DFT results

Calculations on Ga6PAs2Sb3 [P3m1, No. 156] (at the lattice parameters of In6PAs2Sb3) with DFT-PBE yield a calculated band gap of 0.00 eV.
With GW (G0W0@PBE), we obtain for cesium potassium telluride (CsKTe) [F-43m, No. 216] a calculated band gap of 3.37 eV.
With r2SCAN+SOC, we obtain for Si2GeC [P63mc] (+4.5% biaxial strain in the (0001) plane) a calculated band gap of 0.00 eV.
With DFT-PBEsol, we obtain for Ba2SnTiO6 [Amm2] a calculated band gap of 2.12 eV.
Calculations on titanium tin sulfide (TiSnS4) [P-3m1, No. 164] (ε_biax = +0.8% in the (0001) plane) with GW (G0W0@PBE) yield a calculated band gap of 1.13 eV.
Calculations on ordered HgS0.5Se0.5 [Pmc21, No. 26] with revPBE yield a calculated band gap of 0.00 eV.
With HSE03, we obtain for ordered Zr0.75Ti0.25O2 [Pmm2, No. 25] a calculated band gap of 3.99 eV.
Calculations on KCo2Zn9 intermetallic [P6/mmm, No. 191] (at 6 GPa) with DFT-PBEsol yield a calculated band gap of 0.00 eV.
Calculations on ordered MoS1.25Te0.75 [Pm, No. 6] with HSE06@PBE yield a calculated band gap of 0.68 eV.
With SCAN, we obtain for SiGa [Fm-3m, No. 225] a calculated band gap of 0.00 eV.
With HSE06@PBE, we obtain for Ca2PF [P-3m1] a calculated band gap of 1.03 eV.
Calculations on LaH3O3 [P63, No. 173] with B3LYP yield a calculated band gap of 6.19 eV.
With HSE06@PBE, we obtain for sodium thallium zinc fluoride (NaTlZn2F6) [Pmm2, No. 25] (at 2.5 GPa) a calculated band gap of 5.13 eV.
With hybrid DFT (HSE06), we obtain for Al3PAs2 [I-4m2, No. 119] (at the lattice parameters of Ga3PAs2) a calculated band gap of 2.18 eV.
With DFT (r2SCAN), we obtain for mercury lead telluride (Hg3PbTe4) [Cm, No. 8] a calculated band gap of 0.91 eV.
With PBE0@PBE, we obtain for cesium silver lanthanum chloride (Cs2AgLaCl6) [Fm-3m, No. 225] a calculated band gap of 6.03 eV.
Measurements on Ba2ZrTiO6 (alloy, Pm-3m) at ambient pressure find a band gap of 3.3 eV (diffuse reflectance). With hybrid DFT (HSE06), we obtain for Ba2ZrTiO6 [P4/mmm] (at 16 GPa) a calculated band gap of 3.49 eV.
Calculations on HfSnSi2O8 [I-4m2, No. 119] (ε_biax = +3% in the (110) plane) with HSE06@PBE yield a calculated band gap of 3.97 eV.
When unstrained SrTiO3 (perovskite, Pm-3m) is measured, the band gap is 3.25 eV (ellipsometry). Calculations on strontium titanium oxide (SrTiO3) [Amm2, No. 38] (ε_biax = -2% in the (010) plane) with WC yield a calculated band gap of 1.97 eV.
With DFT (LDA), we obtain for barium calcium hafnium oxide (BaCaHf2O6) [P4/mmm, No. 123] a calculated band gap of 3.51 eV.
With DFT-PBE, we obtain for ordered LiCl0.5Br0.5 [R-3m, No. 166] (sheared by +0.75% between the [1-100] and [0001] axes) a calculated band gap of 5.01 eV.
With r2SCAN+D3(BJ), we obtain for zirconium chloride (ZrCl4) [P2/c, No. 13] (at 6 GPa) a calculated band gap of 3.42 eV.
Calculations on MgCd2ZnSe4 [I-4] (+2.4% biaxial strain in the (001) plane) with HSE06@PBE yield a calculated band gap of 1.78 eV.
Calculations on Si5C3 [Pm] (at 6 GPa) with DFT-PBEsol yield a calculated band gap of 0.00 eV.